DFT results

HSEsol run on hexagonal diamond Si (space group P63/mmc) finished: calculated largest energy gap near the Fermi level = 0.938 eV, calculated ε(lowest unoccupied) − ε(highest occupied) = 0.938 eV [experimental value: band gap = 1.2 eV (4-layer polytype, optical transmission)]
N12-SX run on PbSnS2 (lead tin sulfide), (10-10)-cut slab, parent-cubic {211} orientation, with a thickness of about 8 Å finished: IP = 4.45 eV